DFT results

Li2TaNbO6 (No. 38), neutral O vacancy (next to 1 Li, 1 Nb and 1 Ta), supercell size: 30 atoms by DFT-PBE => mean radial displacement of the defect's first coordination shell (positive outward) 0.103 angstrom, maximum host-atom displacement Δr_max 0.212 angstrom
AsSbSTe2 (C2/m) by DFT-PBE => shortest nearest-neighbor distance 2.411 angstrom
CsSc3Au2Te6 (No. 12), (1 1 0) surface, 12.0 Å slab by optB88-vdW => calculated band-gap energy 0.60 eV
ordered K0.2Na0.8Cl (No. 71), neutral H interstitial defect, supercell size: 30 atoms, reference: pure elements by DFT-PBE (remark: doubtful: it includes the strain energy of another functional's geometry) => E_form 2.46 eV
RuIrSi4 (No. 166), (11-20) surface, 5.7 Å slab by DFT-PBEsol => density of states N(E) averaged over approximately E_F ± 0.2 eV 0.499 states/eV per atom
C16 Zr2Rh, neutral Rh vacancy, supercell size: 24 atoms by DFT-r2SCAN => density of states N(E) averaged over approximately E_F ± 0.4 eV 1.244 states/eV per atom
Ga2AlAs3 (No. 156) by DFT-PBE => a 4.059 angstrom, c-axis lattice parameter 20.05 angstrom
beta-cobalt, (1 1 0) surface, 4.9 Å slab by DFT (LDA) => calculated band-gap energy 0.00 eV; vs observed: bulk Co (A1, Fm-3m): band gap = 0 eV (metallic, no gap)
Hf3TiO8 (Immm) by SevenNet-l3i5 (machine-learned potential) => formation enthalpy -3.39 eV per atom
ordered W0.5Mo0.5Se2 (No. 59), 2D slab, 1L by rev-vdW-DF2 => cleaving energy 0.36 J/m²
Ni3Sn (No. 194), neutral Sn vacancy, supercell size: 24 atoms by DFT-PBE => density of states N(E) averaged over approximately E_F ± 0.4 eV 1.022 states/eV per atom, near-E_F spin polarization -10.37 %, total spin moment per cell 1.302 μ_B, highest spin moment of any atom 0.100 μ_B
zinc-blende cadmium sulfide (No. 216), (1 1 0) surface, 18.5 Å slab by DFT-PBEsol => calculated minimum direct band gap 1.316 eV; vs observed: bulk CdS (sphalerite, F-43m): band gap = 2.42 eV (298 K)
hexagonal gallium telluride, 2D slab, 1L by DFT (LDA) => electron affinity (EA) 3.92 eV
diamond cubic silicon, substitutional N, on 1 of 54 sublattice sites by DFT-r2SCAN => ΔE_sub 1.60 eV
MnNi3Al2 (No. 123), Fe substitutional on Ni (next to 8 Al), on 1 of 12 sublattice sites by DFT-PBEsol => density of states N(E) averaged over approximately E_F ± 0.4 eV 0.586 states/eV per atom, near-E_F spin polarization -16.69 %, total spin moment per cell 18.2 μ_B, highest spin moment of any atom 3.342 μ_B
Ge2Sb2Se5 (P-3m1), sheet, 1 layer by DFT (LDA) (remark: doubtful: it includes the strain energy of another functional's geometry) => formation enthalpy -0.21 eV per atom
Sn2Mo2S7Se (No. 6), neutral Sn vacancy (next to 6 S), supercell size: 24 atoms by PBE+D3(BJ) => density of states N(E) averaged over approximately E_F ± 0.4 eV 0.456 states/eV per atom
ferroelectric orthorhombic hafnium oxide, (1 0 0) surface, 7.8 Å slab by HSE06@PBE => calculated minimum direct band gap 5.928 eV; vs observed: bulk HfO2 (phase not stated): smallest direct gap = 5.9 eV
Li4NF (No. 88), neutral F vacancy, supercell size: 24 atoms, reference: pure elements by DFT-r2SCAN (remark: doubtful: it includes the strain energy of another functional's geometry) => E_form 6.65 eV
HfTaNbC3 (No. 107) by DFT-PBEsol (remark: without LO-TO splitting) => top zone-centre optical mode 646 1/cm
half-Heusler ZrPdSn, P substitutional on Sn, on 1 of 8 sublattice sites by DFT-PBE => ΔE_sub 0.55 eV
B2 YRh (Pm-3m), (110) surface, 4.8 Å film by DFT-PBEsol => nearest-neighbor distance averaged over all atoms 2.751 angstrom, film thickness (nucleus to nucleus) 2.527 angstrom, shortest nearest-neighbor distance 2.751 angstrom
aluminum hydride (AlH3) (No. 227) by DFT-PBEsol => ⟨ε_∞⟩ 3.608, isotropically averaged refractive index n(λ → ∞) 1.899, extraordinary minus ordinary refractive index 0.000
ordered Ba0.5Sr0.5F2 (No. 166) by revPBE (remark: doubtful) => m_h* (harmonic average over directions) 4.159 m_0
hexagonal tungsten mononitride (No. 187), (11-20) surface, 8.6 Å slab by DFT-PBE => electron work function 4.48 eV; vs observed: WN (phase not stated): work function = 5 eV
ordered InSe0.75S0.25 (No. 12), 2D slab, 1L by PBE+D3(BJ) (remark: doubtful) => electron affinity (EA) 4.32 eV
In3P2As (No. 25), Sn substitutional on P (site 3 of 3), on 1 of 8 sublattice sites by DFT-PBEsol (remark: doubtful: the moment doesn't fit the electron count, so bands are partly filled on this k-mesh) => total spin moment per cell 0.560 μ_B, highest spin moment of any atom 0.111 μ_B
ordered Sc0.5Al0.5N (No. 156) by DFT-PBE => a 3.340 angstrom, c-axis lattice parameter 5.196 angstrom
cesium tin(IV) iodide double perovskite by DFT-PBE => V/N 48.5 Å^3/atom; vs observed: volume = 43.67 Å³/atom (293 K, diffraction)
ordered W0.5Mo0.5Si2 (No. 123), neutral Mo vacancy, supercell size: 24 atoms, reference: pure elements by DFT-r2SCAN (remark: doubtful: it includes the strain energy of another functional's geometry) => E_form 4.38 eV
CoCuSn2 (No. 164), (11-20) surface, 4.0 Å slab by DFT-PBEsol => surface energy γ 1.27 J/m²
Cu2Bi2Al2S3Cl8 (No. 176), 2D slab, 2-layer-thick film by PBE+D3(BJ) => nearest-neighbor distance averaged over all atoms 2.237 angstrom, vertical distance between the top and bottom atoms 23.92 angstrom, average layer-to-layer distance 11.63 angstrom